First-principles data

When a sheet of SnAs (space group R3m) (1 layer) is calculated with rMS-RPBEl, the ionisation energy is 5.32 eV.

We ran DFT (LDA) on a sheet of ZrSe2 (space group P63mc) (2 layers) (remark: doubtful) and found that its ionisation energy is 5.66 eV. In the lab, ZrSe2 (P-3m1) shows an ionisation energy of 6.12 eV (single crystal, (001) face, photoemission).

When a thin (10-10)-oriented layer of Na3Ba3AsSb2 (about 7 Å thick (on the ordered crystal's own axes), with Ca for the outermost Ba) is calculated with DFT-PBEsol, the ionisation energy is 3.57 eV.

When the (110) face of tetragonal AgAlO2 (space group I-42d) (10.5 Å film) is calculated with r²SCAN+D3(BJ), the ionisation energy is 6.04 eV.

When the (010) face of monoclinic ordered Hg0.5Zn0.5Se (space group Cm) (8.3 Å film) is calculated with SG4, the ionisation energy is 5.39 eV.

When the (101) surface of Tl2PtCl4Br2 (space group I4/mmm) (11.4 Å film) is calculated with HISS, the ionisation energy is 7.82 eV.

We ran HSEsol+SOC on a thin (101)-oriented layer of Sr2Sb2Te (about 12 Å thick (on the ordered crystal's own axes), with As for the outermost Sb) and found that its ionisation energy is 2.76 eV.

When a two-dimensional crystal of monoclinic ordered PdSe0.5S1.5 (space group Pc) (3 layers) is calculated with EV93, the ionisation energy is 4.49 eV.

We ran HSE06+D3 on a two-dimensional crystal of monoclinic ordered Hf0.8Zr0.2SSe (space group Cm) (2 layers) (remark: doubtful) and found that its ionisation energy is 6.26 eV.

When the (100) surface of RbMgAgTe2 (space group I-4m2) (11.2 Å film) is calculated with DFT (LDA), the ionisation energy is 4.15 eV.

When the (11-20) face of rhombohedral ordered Mg0.5Cd0.5Se0.75Te0.25 (space group R3m) (10.8 Å film) is calculated with DFT-r2SCAN, the ionisation energy is 5.69 eV.

We ran vdW-DF3-opt2 on the (100) surface of BaCrO4 (space group I41/amd) (11.7 Å film) and found that its ionisation energy is 7.03 eV.

We ran vdW-DF2 on the (11-20) face of hexagonal FrScSe2 (space group P63/mmc) (6.0 Å film) and found that its ionisation energy is 4.02 eV.

We ran HISS on a sheet of GeSiS3 (space group P21/c) (1 layer) and found that its ionisation energy is 6.72 eV.

When a sheet of AsP3 (space group Pm) (3 layers) is calculated with rVV10 (remark: doubtful), the ionisation energy is 4.83 eV.

We ran SCAN+rVV10 on the (11-20) face of hexagonal LuTeH (space group P-6m2) (9.6 Å film) and found that its ionisation energy is 5.02 eV.

We ran HSEsol on a two-dimensional crystal of orthorhombic TlOCl (space group Pmmn) (2 layers) and found that its ionisation energy is 8.40 eV.

When a neutral Si vacancy (site 3 of 3) in a sheet of SiAs (36-atom cell) is calculated with DFT-r2SCAN, the ionisation energy is 5.27 eV.

We ran DFT (LDA) on a sheet of Re2SSeTe2 (space group P-1) (2 layers) and found that its ionisation energy is 5.15 eV.

When the (010) face of monoclinic Ag2HgSiSe3Te (space group Cm) (8.3 Å film) is calculated with DFT-r2SCAN, the ionisation energy is 5.88 eV.

We ran DFT-r2SCAN on the (100) face of orthorhombic NaAgN2O4 (space group Fdd2) (9.6 Å film) and found that its ionisation energy is 5.81 eV.

When the (110) face of cubic Sr2OsH6 (space group Fm-3m) (8.0 Å film) is calculated with BLYP, the ionisation energy is 3.43 eV.

When the (001) surface of TlAt (space group Fm-3m) (10.5 Å film) is calculated with r²SCAN+rVV10+SOC, the ionisation energy is 4.74 eV.

When the (11-20) face of trigonal MgPbSnSe3 (space group P3m1) (6.2 Å film) is calculated with DFT-HSE06, the ionisation energy is 4.85 eV.

When the (110) surface of Ba2SrSeO6 (space group Fm-3m) (5.9 Å film) is calculated with DFT-r2SCAN, the ionisation energy is 4.37 eV.

When a two-dimensional crystal of trigonal ZnB2C8N8 (space group P-3m1) (1 layer) is calculated with r²SCAN+D4, the ionisation energy is 10.12 eV.

We ran DFT-r2SCAN on the (100) face of tetragonal Ba2TiSe4 (space group I4/mmm) (9.8 Å film) and found that its ionisation energy is 4.41 eV.

When the (001) face of monoclinic KGaSe2 (space group C2/c) (5.4 Å film) is calculated with DFT-PBEsol, the ionisation energy is 5.20 eV.

We ran DFT-HSE06 on the (100) face of orthorhombic BaSrCdPBi (space group Cmc21) (9.2 Å film) and found that its ionisation energy is 3.61 eV.

When the (010) surface of Sr2ZnNBi (space group P21/m) (8.4 Å film) is calculated with r²SCAN+D3(BJ)-ATM, the ionisation energy is 3.61 eV.

We ran MS2 on the (101) surface of CdS (space group P42/mnm) (10.7 Å film) and found that its ionisation energy is 6.11 eV. In the lab, CdS (P63mc) shows an ionisation energy of 7.21 eV.

We ran DFT-r2SCAN on the (110) face of half-Heusler ThRhSb (9.4 Å film) and found that its ionisation energy is 3.63 eV.